{"compound": "alpha-GeTe", "system": "at 6 GPa", "method": "PBEsol", "volume per atom [Å3/atom]": 23.6, "observed": "GeTe (Fm-3m) at ambient pressure: volume = 26.81 Å³/atom (diffraction)"}
{"compound": "BN", "space_group": "Fmm2", "system": "-1.5% biaxial strain parallel to (010)", "method": "LDA", "remark": "without LO-TO splitting", "top zone-centre optical mode [cm⁻¹]": 1481, "observed": "unstrained BN (hexagonal, AA' stacking, P63/mmc): highest zone-centre phonon = 1366 cm⁻¹ (Raman spectroscopy)"}
{"compound": "ScPb₂TaO₆", "space_group": "Amm2", "system": "-1% [001] uniaxial strain", "method": "PBEsol", "volume per atom [Å3/atom]": 13.5}
{"compound": "ZrO2", "space_group": "P42/nmc", "system": "-2% biaxial strain in the (001) plane", "method": "rigid-ion Morse (force field)", "remark": "doubtful", "volume per atom [Å3/atom]": 10.7, "observed": "unstrained ZrO2 (P42/nmc): volume = 11.16 Å³/atom (diffraction)"}